When barium iron tantalate in Fm-3m is calculated with HISS (remark: not the ground state), the lowest optical phonon at the zone centre (negative if imaginary) is 131.0 cm⁻¹.

We ran r²SCAN+D3(BJ)-ATM on Ba4SbCl5 in Immm and found that its lowest optical phonon at the zone centre (negative if imaginary) is 36.23 cm⁻¹, its mean electronic relative permittivity is 3.733 and its long-wavelength refractive index (mean over directions) is 1.932.

When SrNiAuZn2 in Cmcm is calculated with HSEsol, the volume is 19.1 Å³ per atom.

When BaNiZnCl6 in P312 is calculated with PBEsol+SOC, the net magnetic moment is 0.22 μB per atom.

We ran r²SCAN+SOC on GaAl5Sb3As3 in P3m1 (remark: doubtful: the gap is so narrow that the bands may be crossed or inverted) and found that its calculated band gap is 0.03 eV.

We ran r²SCAN+rVV10 on Zr3S4Te2 in P-3m1 (at a pressure of 1.5 GPa) and found that its volume is 24.4 Å³ per atom.

When rock-salt TiN in Fm-3m (+1.5% biaxial strain in the (001) plane, other dimensions held) is calculated with r²SCAN, the resistivity at 300 K is 20.0 μΩ cm. In experiments on unstrained TiN (Fm-3m), the resistivity is 25 μΩ cm (bulk).

When Y3Ru2Pt in P4/mmm is calculated with PBEsol+DMFT, the largest lasting moment of a d shell in the paramagnet is 0.075 μB, the largest instantaneous moment of a d shell is 1.439 μB and the mass enhancement of the quasiparticles is 1.077.

We ran PET-OMat-S (machine-learned potential) on RuSbS in P21/c and found that its volume is 18.7 Å³ per atom.

We ran r²SCAN+D3(BJ)-ATM on La4Pt2Zn3Ag3 in Fmm2 and found that its formation energy is -0.62 eV per atom.

When AlGa3CO4 in Cc is calculated with SevenNet-0+D3(BJ) (machine-learned potential), the volume is 13.6 Å³ per atom.

When Hf2In in P63/mmc is calculated with HSE06, the formation energy is -0.14 eV per atom.

We ran r²SCAN+D3(BJ) on BiSAt in P21/m and found that its lowest optical phonon at the zone centre (negative if imaginary) is 38.07 cm⁻¹.

We ran Stillinger-Weber (force field) on Cd4SeS3 in P-43m and found that its energy of mixing from CdS and CdSe in the F-43m structure is 4.061 meV/atom.

We ran r²SCAN on wurtzite CdTe in P63mc (+1% biaxial strain in the (11-20) plane) (remark: without LO-TO splitting) and found that its highest zone-center phonon frequency is 138 cm⁻¹. As measured, unstrained CdTe (F-43m) has a highest zone-centre phonon of 141 cm⁻¹ (Raman scattering).

We ran r²SCAN on CaCu2Zn2 in I4/mmm and found that its formation energy is -0.16 eV per atom.

We ran optB88-vdW on ScAlN2 in R3m and found that its formation energy is -1.67 eV per atom.

When In2AlGaTe2Se2 in P1 is calculated with GGA-PBEsol, the bulk modulus is 24 GPa.

We ran HISS on Cd6Zn2SSe7 in P3m1 ((0001) plane strained biaxially by +4.5%) and found that its calculated smallest direct gap is 1.987 eV, its energy relative to the unstrained cell is 30.82 meV/atom and its mean in-plane stress, positive in tension is 3.926 GPa.

We ran PBEsol+DMFT on NbHfC in P3m1 and found that its largest lasting moment of a d shell in the paramagnet is 0.109 μB, its largest instantaneous moment of a d shell is 1.687 μB and its mass enhancement of the quasiparticles is 1.051.

When GaP2 in Pa-3 is calculated with r²SCAN (remark: doubtful), the density of states within about 0.4 eV of the Fermi level is 0.402 states/eV per atom.

We ran LDA on Sc2CH2 in P-3m1 (at the lattice parameters of Sc2CF2) and found that its lowest optical phonon at the zone centre (negative if imaginary) is 200.3 cm⁻¹.

When Rb2AuCuSe2 in C2/m (+1% uniaxial deformation along [100]) is calculated with r²SCAN, the calculated band gap is 1.67 eV.

When CsK2Br3 in Immm is calculated with HSE06, the calculated band gap is 5.44 eV.

We ran PET-OMAD-S (machine-learned potential) on CsInO2 in R-3m and found that its lowest optical phonon at the zone centre (negative if imaginary) is 57.13 cm⁻¹, its mean lattice thermal conductivity at 300 K is 5.748 W/(m K), its lattice thermal conductivity across the c axis at 300 K is 6.598 W/(m K), its lattice thermal conductivity along the c axis at 300 K is 4.046 W/(m K) and its mean lattice thermal conductivity at 300 K with a single isotope of each element is 5.750 W/(m K).

We ran PBEsol0 on NaCuHgSnSSe3 in P1 and found that its volume is 25.6 Å³ per atom.

When CAsO3 in R-3m is calculated with r²SCAN+D3(BJ), the volume is 11.3 Å³ per atom.

When magnesium tantalate in P42/mnm (+1.6% uniaxial deformation along [110]) is calculated with HSE06+BSE, the refractive index at 589 nm with excitons is 2.319. In experiments on unstrained MgTa2O6 (P42/mnm), the refractive index is 2.18 (along c, direct focusing in a polarizing microscope).

When TaMo2Cu6Al3 in Cmmm is calculated with EAM (force field) (remark: doubtful: it relaxed to a cell whose proportions differ from the given one's by over 8%), the volume is 14.3 Å³ per atom.

We ran MACE-MPA-0 (machine-learned potential) on In3Au3AlAs7 in R3m and found that its volume is 26.9 Å³ per atom.

We ran EAM (force field) on Ti2Pt in I4/mmm and found that its volume is 16.9 Å³ per atom.

We ran r²SCAN+D3(BJ) on ZrPt2S2Se4 in P3m1 (remark: without LO-TO splitting) and found that its highest zone-center phonon frequency is 329 cm⁻¹.